- PdCu4 (space group I4/m): r2SCAN+rVV10 formation energy -0.07 eV per atom
- Ca₂Rh₃As (space group R3̄m): TPSS N(E) within ~0.2 eV of EF 0.524 states/eV per atom
- β-ZrSi (space group Cmcm), +1.2% uniaxial strain along [010]: PET-OMat-S (machine-learned potential) (remark: without LO-TO splitting) maximum zone-center phonon frequency (no LO-TO splitting) 383 cm-1
- LaInGe (space group P3m1): PBEsol min. optical phonon freq. at Γ (imag. as negative) 108.8 cm-1
- In₂Ga₂S₃Te (space group Cm): r2SCAN+D3(BJ) formation energy -0.66 eV per atom
- In₃GaSeS₃ (space group Pm): PET-OMat-S (machine-learned potential) (remark: without LO-TO splitting) maximum zone-center phonon frequency (no LO-TO splitting) 327 cm-1
- Cd₃HgS₃Te (space group Cm): PBEsol volume 27.0 Å³/atom
- CaZn2GaSi (space group I-4m2): HSE06 calculated electronic band gap 0.00 eV
- KBiTi₂O₆ (space group Pmm2): PBEsol min. optical phonon freq. at Γ (imag. as negative) 80.99 cm-1, average κL at room temperature 3.981 W/m-K, isotopically pure lattice thermal conductivity κ_pure at room temperature, averaged over x, y and z 3.988 W/m-K
- ZrTiCo₂Cu₂In₂ (space group P4̄m2), ε_biax = +1.6% in the (110) plane: r²SCAN volume 15.2 Å³/atom
- NaInO₂ (space group R3m): HSEsol calculated minimum direct band gap 3.467 eV; vs experiment: NaInO2 (rhombohedral delafossite, R-3m): band gap = 3.9 eV (powder, diffuse reflectance spectroscopy)
- Sc3CuIn2 (space group P4/mmm): r²SCAN calculated electronic band gap 0.00 eV
- GaIn₄P₂As₃ (space group I4̄m2): r²SCAN min. optical phonon freq. at Γ (imag. as negative) 46.25 cm-1
- YZnGa2Al4 (space group P4/mmm): MACE-MPA-0 (machine-learned potential) formation energy -0.22 eV per atom
- HfSn₂S₆ (space group R3̄): QSGW calculated electronic band gap 2.02 eV
- 2H-SiC (space group P63mc): HSE06 calculated minimum direct band gap 5.088 eV; vs experiment: SiC (cubic, F-43m): smallest direct gap = 6.0 eV (300 K)
- ScInAu₂O₆ (space group P2/m): PBEsol (remark: doubtful) ε∞ (isotropic average) 7.305, directionally averaged long-wavelength refractive index 2.703
- Ca₄Au₂AsP (space group P2/m): r²SCAN volume 27.1 Å³/atom
- PbFe₂I₆ (space group C2/m): r2SCAN+rVV10 avg. NN distance at the Fe site (6 neighbors) 2.856 Å
- K₂Ag₄BiAs (space group Pmm2): r²SCAN calculated electronic band gap 0.00 eV
- Yb6NbO12 (space group R-3): PBEsol (remark: doubtful: two programs disagree under PBEsol) N(E) within ~0.4 eV of EF 3.267 states/eV per atom
- RbK₄AuAs₂ (space group R3̄m): WC (remark: doubtful: it includes the strain energy of another functional's geometry) formation energy -0.42 eV per atom
- Au2In2BiSb (space group P-4m2): PET-OMat-S (machine-learned potential) formation energy -0.12 eV per atom
- Cs₂KRbAu₄Se₄ (space group Imm2), [100] axis strained uniaxially by -2%: HISS calculated electronic band gap 2.84 eV